DFT results

Q: What does MACE-MPA-0 (machine-learned potential) give for WIrO4 (space group Cmmm, no. 65) (remark: doubtful: it relaxed to a cell whose proportions differ from the given one's by over 8%)?
A: The atomic volume is 12 Å³ per atom.

Task: estimate the GGA-PBEsol result for ordered WSi1.5Ge0.5 (space group Amm2, no. 38).
Answer: atomic volume 14 Å³ per atom

Task: estimate the PET-MAD-S 1.6 (machine-learned potential) result for Al4Co3Ru (space group Im-3m, no. 229).
Answer: atomic volume 12 Å³ per atom

Q: What does DFT-LDA give for Si2GeO6 (space group C2, no. 5)?
A: The atomic volume is 12 Å³ per atom.

Task: estimate the GGA-PBEsol result for rock-salt CsBr (space group Fm-3m).
Answer: atomic volume 47 Å³ per atom

Task: estimate the GGA-PBEsol result for Li9Al4 (space group P-1).
Answer: atomic volume 16 Å³ per atom
When Li9Al4 (C2/m) is measured, the volume is 17.16 Å³/atom (298 K, diffraction).

Task: estimate the PBE+D3 result for ordered Zn0.5Cd0.5S0.75Se0.25 (space group Amm2, no. 38).
Answer: atomic volume 23 Å³ per atom

Task: estimate the SevenNet-0 (machine-learned potential) result for Al2SnO5 (space group Cmcm, no. 63).
Answer: atomic volume 11 Å³ per atom

Q: What does GGA-PBEsol give for t-lanthanum orthoniobate?
A: The atomic volume is 14 Å³ per atom.
In the lab, LaNbO4 (C2/c) shows a volume of 13.85 Å³/atom (diffraction).

Task: estimate the rVV10 result for SnGeF4 (space group P21).
Answer: atomic volume 16 Å³ per atom

Q: What does GGA-PBEsol give for Li3Ag2F5 (space group Immm, no. 71)?
A: The atomic volume is 10 Å³ per atom.

Task: estimate the r²SCAN result for YRe2SiC (space group Cmcm).
Answer: atomic volume 16 Å³ per atom

Q: What does SevenNet-l3i5 (machine-learned potential) give for galena (lead monosulfide) (space group Fm-3m, no. 225)?
A: The atomic volume is 27 Å³ per atom.
When it is measured, the volume is 25.86 Å³/atom (120 K, diffraction).

Q: What does GGA-PBEsol give for Y2AsBr3 (space group P4/mmm)?
A: The atomic volume is 30 Å³ per atom.

Task: estimate the PET-MAD-S 1.6 (machine-learned potential) result for SrTa3C6 (space group R3m, no. 160).
Answer: atomic volume 12 Å³ per atom

Q: What does SevenNet-l3i5 (machine-learned potential) give for NbVO5 (space group Cm, no. 8)?
A: The atomic volume is 14 Å³ per atom.